First-principles data

According to PBEsol, CoGaGe (Pnma) has a formation energy of -0.2 eV/atom.

At the PBEsol level, YS (P63/mmc) (started as wurtzite) shows a formation energy of -1.9 eV/atom.

At the MVS level, C11H24Cl6Ga2Te2 (P-1) shows a hole mass (harmonic mean over directions) of 7.492 m_e.

Experimentally, BeO (P63mc) has a band gap of 10.6 eV (wurtzite). According to GW (G0W0 from PBE), wurtzite BeO (P63mc) has a calculated band gap of 10.4 eV.

When ZnAl2O4 (Fd-3m) is measured, the refractive index is 1.79 (spinel, at 589 nm, mineral gahnite). At the G0W0+BSE level, ZnAl2O4 spinel (Fd-3m) shows a refractive index at 589 nm with excitons of 1.781.

According to r2SCAN, Co2In (P63/mmc) has a magnetic moment of 1.1 μB/atom.

At the WC level, ordered Sn0.5Si1.5GeC (Cm) shows a density of states within about 0.2 eV of the Fermi level of 0.244 states/eV per atom.

According to WC, MnZn3Pt12 (Im-3m) has a density of states within about 0.4 eV of the Fermi level of 0.777 states/eV per atom, a spin polarisation near the Fermi level of 8.61 % and a largest spin moment on one atom of 3.660 μB.

In experiments on Pt0.5Ni0.5 (alloy, disordered fcc, Fm-3m), the band gap is 0 eV (a metal, no gap). According to v2-sregTM, CuAu-type NiPt has a calculated band gap of 0.0 eV.

According to PET-OMat-S (machine-learned potential), Ta3V2CN4 (P3m1) (remark: without LO-TO splitting) has a highest zone-center phonon of 675 cm-1.

According to r2SCAN, Co2Ni3PtGe6 (Pm) (in the unit cell of Co2Ni3PtSi6) has a density of states within about 0.4 eV of the Fermi level of 0.263 states/eV per atom.

At the PBEsol+DMFT level, Sr2CuO2Cl2 (I4/mmm) (+2% uniaxial deformation along [110]) shows a largest lasting moment of a d shell in the paramagnet of 0.823 μB and a largest instantaneous moment of a d shell of 0.926 μB.